Computed values

DFT (PBEsol) gives IrMn3Ag2 (space group Pm) (-2% biaxial strain in the (001) plane) a lattice constant a of 4.534 Å, a lattice constant b of 4.431 Å, a lattice constant c of 4.838 Å, a density of 11.08 g/cm³, a mean distance to the nearest neighbour of 2.608 Å and a shortest distance from Ir to its first shell of neighbours of 2.570 Å.
r2SCAN+rVV10 predicts that PtMnSe4 (space group #12) has a lattice constant a of 12.63 Å, a lattice constant b of 3.671 Å, a lattice constant c of 6.317 Å, a density of 7.386 g/cm³, a mean distance to the nearest neighbour of 2.507 Å and a β of the conventional cell of 119.7 °.
r2SCAN meta-GGA gives In2Sn7 (space group P-31m) (+0.5% biaxial strain in the (0001) plane) a lattice constant a of 5.820 Å, a lattice constant c of 8.419 Å, a density of 7.132 g/cm³, a mean distance to the nearest neighbour of 3.348 Å, a shortest distance from In to its first shell of neighbours of 3.360 Å and a longest distance from In to its first shell of neighbours of 3.443 Å.
DFT (PBEsol) predicts that NiPtCoFe (space group #47) (-1% (001) biaxial strain) has a lattice constant a of 3.547 Å, a lattice constant b of 3.572 Å, a lattice constant c of 3.722 Å, a density of 12.98 g/cm³, a mean distance to the nearest neighbour of 2.517 Å and a shortest distance from Fe to its first shell of neighbours of 2.517 Å.
r2SCAN meta-GGA predicts that CoCu3Al6 (space group P3m1) has a lattice constant a of 4.079 Å, a lattice constant c of 9.825 Å, a density of 4.825 g/cm³, a mean distance to the nearest neighbour of 2.419 Å, a shortest distance from Co to its first shell of neighbours of 2.375 Å and a longest distance from Co to its first shell of neighbours of 2.759 Å.
r2SCAN meta-GGA gives Co2TaB4 (space group #71) a lattice constant a of 3.027 Å, a lattice constant b of 3.120 Å, a lattice constant c of 12.37 Å, a density of 9.722 g/cm³ and a mean distance to the nearest neighbour of 1.929 Å.
r2SCAN meta-GGA gives Sc2PtCu2 (space group I4/mmm) (-1.6% uniaxial strain along [110]) a lattice constant a of 3.298 Å, a lattice constant c of 14.61 Å, a density of 8.611 g/cm³, a mean distance to the nearest neighbour of 2.663 Å, a shortest distance from Pt to its first shell of neighbours of 2.797 Å and a longest distance from Pt to its first shell of neighbours of 3.298 Å.
DFT (PBEsol) gives CuCoS2 (space group P63/mmc) a lattice constant a of 3.314 Å, a lattice constant c of 13.05 Å, a density of 4.991 g/cm³ and a mean distance to the nearest neighbour of 2.158 Å.
r2SCAN meta-GGA predicts that Y3P2Bi (space group #164) (under an applied pressure of 2 GPa) has a lattice constant a of 4.084 Å, a lattice constant c of 20.64 Å, a density of 5.989 g/cm³, a mean distance to the nearest neighbour of 2.868 Å, a shortest distance from P to its first shell of neighbours of 2.807 Å and a longest distance from P to its first shell of neighbours of 2.866 Å.
r2SCAN+D3(BJ) predicts that W6TaHfS12Se4 (space group #44) (under an applied pressure of 0.5 GPa) has a lattice constant a of 3.247 Å, a lattice constant b of 49.83 Å, a lattice constant c of 5.621 Å, a density of 7.901 g/cm³, a mean distance to the nearest neighbour of 2.455 Å and a shortest distance from Se to its first shell of neighbours of 2.548 Å.
HSE06+D3 predicts that C10H15N3O8 (space group #1) has a lattice constant a of 5.265 Å, a lattice constant b of 7.641 Å, a lattice constant c of 8.361 Å, a density of 1.655 g/cm³ and a mean distance to the nearest neighbour of 1.103 Å.
r2SCAN meta-GGA predicts that ZnNiPt2 (space group #47) (spin-restricted) has a lattice constant a of 2.767 Å, a lattice constant b of 3.567 Å, a lattice constant c of 5.524 Å, a density of 15.66 g/cm³ and a mean distance to the nearest neighbour of 2.639 Å.
r2SCAN meta-GGA gives ordered Ge2.5Si1.5C3 (space group #8) (+2% (001) biaxial strain) a lattice constant a of 24.21 Å, a lattice constant b of 3.313 Å, a lattice constant c of 4.681 Å, a density of 4.685 g/cm³, a mean distance to the nearest neighbour of 1.849 Å and a shortest distance from Ge to its first shell of neighbours of 1.988 Å.
r2SCAN meta-GGA predicts that Cu3ScO6 (space group #65) (uniaxial strain ε = -1.5% along [010]) has a lattice constant a of 6.756 Å, a lattice constant b of 9.434 Å, a lattice constant c of 3.186 Å, a density of 5.423 g/cm³, a mean distance to the nearest neighbour of 1.892 Å and a shortest distance from Cu to its first shell of neighbours of 1.812 Å.
r2SCAN meta-GGA gives Ti3Pd2PtGe2Si (space group Amm2) a lattice constant a of 3.709 Å, a lattice constant b of 11.36 Å, a lattice constant c of 6.524 Å, a density of 8.757 g/cm³, a mean distance to the nearest neighbour of 2.547 Å and a shortest distance from Pd to its first shell of neighbours of 2.478 Å.
r2SCAN meta-GGA predicts that FeCs2BrF6 (space group #139) has a lattice constant a of 7.033 Å, a lattice constant c of 8.061 Å, a density of 4.294 g/cm³, a mean distance to the nearest neighbour of 2.192 Å, a shortest distance from Cs to its first shell of neighbours of 3.256 Å and a longest distance from Cs to its first shell of neighbours of 3.517 Å.
r2SCAN+D3(BJ) gives ordered Zr0.5Ti0.5Te2 (space group #10) (-2.4% (100) biaxial strain) a lattice constant a of 6.711 Å, a lattice constant b of 3.794 Å, a lattice constant c of 6.576 Å, a density of 6.442 g/cm³, a mean distance to the nearest neighbour of 2.791 Å and a shortest distance from Zr to its first shell of neighbours of 2.851 Å. In the lab, Zr0.5Ti0.5Te2 (P2/m) shows c = 6.55 Å (X-ray diffraction, on the paper's own axes).
r2SCAN meta-GGA predicts that Ni3Co5Ru2 (space group #156) has a lattice constant a of 2.549 Å, a lattice constant c of 20.35 Å, a density of 9.754 g/cm³ and a mean distance to the nearest neighbour of 2.481 Å.
r2SCAN meta-GGA predicts that Ti2WCr3C6 (space group #12) (uniaxial strain ε = -4.5% along [010]) has a lattice constant a of 5.327 Å, a lattice constant b of 8.709 Å, a lattice constant c of 5.161 Å, a density of 7.485 g/cm³, a mean distance to the nearest neighbour of 2.078 Å and a shortest distance from Cr to its first shell of neighbours of 2.059 Å.
r2SCAN meta-GGA gives Y3PdIn5 (space group P-62m) (-0.75% uniaxial strain along [1-100]) a lattice constant a of 7.413 Å, a lattice constant c of 4.504 Å, a density of 7.301 g/cm³, a mean distance to the nearest neighbour of 2.915 Å, a shortest distance from Y to its first shell of neighbours of 2.994 Å and a longest distance from Y to its first shell of neighbours of 3.498 Å.
HSE06 hybrid DFT predicts that HfAl2F8 (space group C2/m) has a lattice constant a of 8.414 Å, a lattice constant b of 6.839 Å, a lattice constant c of 5.175 Å, a density of 4.288 g/cm³, a mean distance to the nearest neighbour of 1.919 Å and a β of the conventional cell of 90.36 °.
r2SCAN meta-GGA predicts that ordered Cd0.6Zn0.4Te (space group #8) (+0.8% (100) biaxial strain) has a lattice constant a of 14.96 Å, a lattice constant b of 4.530 Å, a lattice constant c of 11.14 Å, a density of 5.618 g/cm³, a mean distance to the nearest neighbour of 2.711 Å and a shortest distance from Zn to its first shell of neighbours of 2.646 Å.
HSE06+D3 predicts that C20H24N4O10 (space group #2) has a lattice constant a of 7.872 Å, a lattice constant c of 12.58 Å, a density of 1.484 g/cm³, a mean distance to the nearest neighbour of 1.143 Å, a shortest distance from H to its first shell of neighbours of 0.980 Å and a longest distance from H to its first shell of neighbours of 1.093 Å. Experimentally, it has a = 7.981, b = 12.549, c = 12.711 Å (single crystal, 90 K, single-crystal X-ray diffraction, on the paper's own axes).
DFT (PBEsol) gives Np2Rh2Sn (space group P4/mbm) (+1% uniaxial strain along [001]) a lattice constant a of 7.413 Å, a lattice constant c of 3.604 Å, a density of 13.39 g/cm³, a mean distance to the nearest neighbour of 2.765 Å, a shortest distance from Rh to its first shell of neighbours of 2.739 Å and a longest distance from Rh to its first shell of neighbours of 2.904 Å.